Simulation summary

Calculations on Ba4Sc2Fe2O9 (No. 69) with PBE+U yield an atomic volume of 17 Å³ per atom.
In the lab, unstrained LaN (Fm-3m) shows a volume of 18.50 Å³/atom (diffraction). Calculations on rock salt LaN (No. 225) (+2% (001) biaxial strain) with MACE-MPA-0 (machine-learned potential) yield an atomic volume of 19 Å³ per atom.